Volume, by material and method

C16H22Fe3N2O20P4 (P-1). Calculations give 9.72 Å³/atom with r2SCAN+rVV10. Experiment gives 10.16 Å³/atom (295 K, diffraction).

Sr5Cr3O12Cl (P63). Calculations give 15.48 Å³/atom with r2SCAN+U. In the lab it is 15.49 Å³/atom (diffraction).

BaPdCl4 (Pbcn). Calculations give 29.31 Å³/atom with MACE-MPA-0 (machine-learned potential), 27.44 Å³/atom with DFT-r2SCAN, 26.74 Å³/atom with r2SCAN+D3(BJ), 28.09 Å³/atom with DFT-HSE06 and 26.33 Å³/atom with DFT-PBEsol. In the lab it is 27.02 Å³/atom (diffraction).

RbFe(SeO3)(SeO4) (R-3m). Calculations give 15.9 Å³/atom with r2SCAN+U. Experiment gives 15.41 Å³/atom (diffraction).